| compound | space group | case | functional | remark | result | expt. |
|---|---|---|---|---|---|---|
| Ga<sub>3</sub>NSe<sub>3</sub> | P-62m | under 3 GPa pressure | PBE+D3(BJ) | - | calculated electronic band gap 0.36 eV | - |
| Cd2PbSSe2 | I-4m2 | on the lattice of Cd2HgSSe2 | r2SCAN meta-GGA | - | calculated electronic band gap 1.41 eV | - |
| Ag<sub>2</sub>CuSn | Pmm2 | under biaxial strain of -0.8% in the (001) plane | PET-OMAD-S (machine-learned potential) | - | volume per atom 16.7 Å^3/atom | - |
| tetragonal AgGaS<sub>2</sub> | - | under biaxial strain of +1% in the (001) plane | DFT-LDA | - | strain component in the direction normal to (001) -1.500 % | - |
| CaF2-type CoSi<sub>2</sub> | - | under biaxial strain of +3% in the (001) plane | DFT (PBE) | - | volume per atom 13.2 Å^3/atom | unstrained CoSi2 (Fm-3m): volume = 12.87 Å³/atom (diffraction) |
| TaNb<sub>3</sub>C<sub>4</sub> | P-6m2 | under biaxial strain of +0.8% in the (0001) plane | optB86b-vdW | doubtful | electronic density of states near the Fermi level (within about 0.2 eV) 0.456 states/eV per atom | - |
| HfGeSi<sub>2</sub>O<sub>8</sub> | Pm | under biaxial strain of +1.5% in the (010) plane | PBE0@PBE | - | calculated smallest direct gap 4.481 eV | - |
| HgBr<sub>2</sub> | P4<sub>2</sub>/nmc | - | GW (G0W0 from PBE) | - | calculated smallest direct gap 2.381 eV | HgBr2 (Cmc21): band gap = 3.6 eV (diffuse reflectance) |